Calculated properties

Task: estimate the PET-OMat-S (machine-learned potential) result for Hf2FeCo6 in C2/m (+3% biaxial strain in the (010) plane).
Answer: volume per atom 13.2 Å^3/atom

Task: estimate the mBEEF result for Sn2Al4IrCe in P4/mmm.
Answer: volume per atom 21.0 Å^3/atom

Task: estimate the r2SCAN result for ZnAgCaSi2 in F222 (F222-ordered).
Answer: volume per atom 18.4 Å^3/atom

Q: What does PBEsol give for InMgRbTe2 in Cmme?
A: The volume per atom is 39.4 Å^3/atom.

Q: What does LDA give for PtMn3 in Pm-3n (↑↑↓) (remark: doubtful)?
A: The volume per atom is 11.6 Å^3/atom.
Experiment gives PtMn3 (Pm-3m) a volume of 14.08 Å³/atom (diffraction).

Q: What does HSE12s give for Re2CrMn3 in R-3m?
A: The volume per atom is 11.6 Å^3/atom.

Task: estimate the SevenNet-0 (machine-learned potential) result for Cu2CoSn in F-43m.
Answer: volume per atom 13.8 Å^3/atom

Task: estimate the rVV10 result for HfTiSe4 in P-1.
Answer: volume per atom 24.1 Å^3/atom

Q: What does LDA give for SiH4 in I-43m (under 1 GPa pressure)?
A: The volume per atom is 9.8 Å^3/atom.

Q: What does r2SCAN+rVV10 give for AlGa6Mg in P4/mmm (under 5 GPa pressure)?
A: The volume per atom is 16.1 Å^3/atom.

Task: estimate the PBEsol result for VNb5HfN7 in I4mm.
Answer: volume per atom 10.4 Å^3/atom

Task: estimate the MACE-MPA-0 (machine-learned potential) result for Pb4Fe3O8Cl in P4/mmm (at 12 GPa).
Answer: volume per atom 13.9 Å^3/atom
As measured, Pb4Fe3O8Cl (P4mm) at ambient pressure has a volume of 14.70 Å³/atom (diffraction).

Task: estimate the PET-OMat-S (machine-learned potential) result for SnAl4SiS2 in I-4.
Answer: volume per atom 23.7 Å^3/atom

Task: estimate the PET-MAD-S 1.6 (machine-learned potential) result for Cd3Hg2Te5 in R3m.
Answer: volume per atom 35.3 Å^3/atom

Task: estimate the r2SCAN result for Tl2PdBr4Cl2 in I4/mmm.
Answer: volume per atom 29.0 Å^3/atom

Task: estimate the PET-OMat-S (machine-learned potential) result for Ga6AgBa in P4/mmm.
Answer: volume per atom 22.0 Å^3/atom

Task: estimate the SevenNet-l3i5 (machine-learned potential) result for Ga2Ru8TaZr5 in P2/m (+0.8% isotropic strain within the (100) plane).
Answer: volume per atom 16.7 Å^3/atom

Q: What does LDA give for Al3Fe2 in P-3m1 (remark: not the ground state; doubtful)?
A: The volume per atom is 13.4 Å^3/atom.

Task: estimate the r2SCAN+D3(BJ)-ATM result for C6H9N3S2 in P21 (-1.2% biaxial strain in the (001) plane).
Answer: volume per atom 11.5 Å^3/atom

Q: What does optB88-vdW give for La2Pt3Cd3 in Amm2?
A: The volume per atom is 22.8 Å^3/atom.

Q: What does r2SCAN give for Zn2CdCaO4 in P3m1?
A: The volume per atom is 14.4 Å^3/atom.

Task: estimate the r2SCAN+D3(BJ) result for AsS2 in C2/m.
Answer: volume per atom 20.5 Å^3/atom

Task: estimate the r2SCAN result for Pt3Te2 in R32 (+1.5% isotropic strain within the (11-20) plane).
Answer: volume per atom 21.6 Å^3/atom

Task: estimate the r2SCAN result for AlNiCoSi2 in P2/c.
Answer: volume per atom 12.3 Å^3/atom